DFT results

r2SCAN run on brookite O2Ti finished: lowest optical phonon at the zone centre (negative if imaginary) = 123.3 cm⁻¹
PBE run on AlN [F-43m], -1.6% biaxial strain in the (110) plane finished: static dielectric constant = 8.4; vs experiment: AlN (F-43m): static permittivity = 8.07 (film, from the ellipsometric dielectric function)
SCAN run on N2TaTi [P-6m2], at 4 GPa finished: computed band gap = 0.00 eV
PBEsol run on Ge2Si2TaW [Cm] finished: volume = 14.6 Å³/atom
GW (G₀W₀@LDA) run on rhombohedral BaO3Ti, +1.5% shear strain between [0001] and [11-20] finished: computed band gap = 4.26 eV; vs experiment: BaO3Ti (P4mm): band gap = 3.3 eV (n-type)
PET-OMat-S (machine-learned potential) run on CuSe2Zn [R3m], -2% biaxial strain in the (0001) plane finished: volume = 21.7 Å³/atom
PBEsol run on O10Ta3V [Amm2], +4.5% shear strain between [001] and [100] finished: energy relative to the unstrained cell = -0.750 meV/atom, shear stress = -0.087 GPa
PBE+D3(BJ) run on S2Se2VW [P-6m2] finished: formation energy = -0.81 eV/atom
MACE-MPA-0 (machine-learned potential) run on CuAu-ordered GaAs0.5Sb0.5 [P-4m2] finished: formation energy = -0.23 eV/atom
PBE run on MoSi2-type HfPd2, +2.4% biaxial strain in the (001) plane finished: strain normal to the (001) plane = -2.119 %
PBEsol run on BeCdSeTe [Amm2] finished: density of states within about 0.2 eV of the Fermi level = 0.170 states/eV per atom, mean Fermi velocity = 4.190 10⁵ m/s
PBE run on O4SiTi [Cmmm], -0.5% biaxial strain in the (001) plane (remark: without LO-TO splitting) finished: highest zone-center phonon frequency = 837 cm-1